DFT results

[mBEEF] Na3BiS4 [I-42m], on the lattice of Ag3BiS4: calculated energy band gap = 1.82 eV
[HSE06] cubic ordered Hg₀.₂₅Zn₀.₇₅S [P4̄3m, cubic]: calculated energy band gap = 2.35 eV
[r2SCAN] rhombohedral ordered Hg₀.₄Zn₀.₆S₀.₈Se₀.₂ [R3m, rhombohedral]: calculated energy band gap = 0.70 eV
[HISS] rhombohedral InAl₄N₂As₃ [R3m, rhombohedral], using the InGa₄N₂As₃ cell parameters: calculated energy band gap = 0.00 eV
[DD-r²SCANH] triclinic Rb₂Na₂ZrS₃Se [P1, triclinic], using the Cs₂Na₂ZrS₃Se cell parameters: calculated energy band gap = 5.16 eV
[r2SCAN] cubic ordered Mg₀.₂₅Zn₀.₇₅O [P4̄3m, cubic], at 8 GPa: calculated energy band gap = 1.94 eV; vs expt.: Mg0.25Zn0.75O (alloy, P63mc): band gap = 3.83 eV (film, optical absorption)
[HSE06] trigonal CaMg₅As₄ [P3̄m1, trigonal]: calculated energy band gap = 1.67 eV
[HISS] SrOBr [C2/m], at 1.5 GPa: calculated energy band gap = 5.55 eV
[DD-RSH-CAM] rhombohedral ordered Sc₀.₅In₀.₅N [R3̄m, rhombohedral], +1.6% (0001) biaxial strain: calculated energy band gap = 2.97 eV
[r²SCAN+D3(BJ)] Nb2O2IBr3 [P1], +3% uniaxial strain along [010]: calculated energy band gap = 0.97 eV
[HSE06] monoclinic ordered La₂Ti₂Si₀.₅Ge₀.₅O₉ [Cm, monoclinic]: calculated energy band gap = 4.37 eV
[MVS] cubic Nb₂MoRh [Fm3̄m, cubic]: calculated energy band gap = 0.00 eV